crystal; space group; system; functional; remark; result; lab value
Na2LiAu3; No. 194; magnesium-on-sodium substitution, 1 in 12; r2SCAN; -; substitution energy 0.12 eV; -
Ca2Zn3Al; No. 194; (10-10) surface, 9.6 Å film; LDA; doubtful: it includes the strain energy of another functional's geometry; surface energy 1.26 J/m²; -
6H-PbI2; -; nanosheet, 1 layer; PBE0@PBE; -; theoretical smallest direct gap 4.309 eV; PbI2 (R-3m): band gap = 2.98 eV (film, 1 layer, scanning tunnelling spectroscopy)
La2ScPt3Si4; No. 115; -; PBEsol; -; density of states within about 0.4 eV of the Fermi level 0.436 states/eV per atom; -
NaAgIn2Te4; No. 82; neutral silver antisite on the indium site (site 2 of 2), 32-atom cell; r2SCAN+D4; doubtful: the moment doesn't fit the electron count, so bands are partly filled on this k-mesh; "theoretical widest gap near the Fermi level 0.923 eV; theoretical gap between filled and empty levels 0.000 eV"; -
CoB; I41/amd; (110) surface, 6.2 Å film; HSE06; -; density of states within about 0.2 eV of the Fermi level 0.280 states/eV per atom; -
cubic TiAl3; -; zinc-on-aluminum substitution, 1 in 24; PBEsol; -; density of states within about 0.4 eV of the Fermi level 0.538 states/eV per atom; -
Cs2LiSb; No. 63; (010) surface, 17.5 Å film; SG4; doubtful: it includes the strain energy of another functional's geometry; surface energy 0.35 J/m²; -
CuAuO2; I4122; Cd substituting for Au, 1 in 8; HSE06; doubtful: a missing or small moment may come from starting with too little spin, or none; density of states within about 0.4 eV of the Fermi level 0.291 states/eV per atom; -
VW2Ge3Si3; I4mm; (110) surface, 6.8 Å film; r2SCAN; -; work function 4.27 eV; -
InAlPSb; No. 156; bismuth-on-antimony substitution, 25% Bi; r2SCAN; -; density of states within about 0.4 eV of the Fermi level 0.086 states/eV per atom; -
Nb2PdPtGe2; No. 26; -; HSEsol; -; theoretical band gap 0.00 eV; -